Computed values

formula	space group	theory	volume [Å³/atom]	experiment
MgBe2N2	P-3m1, no. 164	HSEsol	7.4	volume 7.70 Å³/atom (diffraction)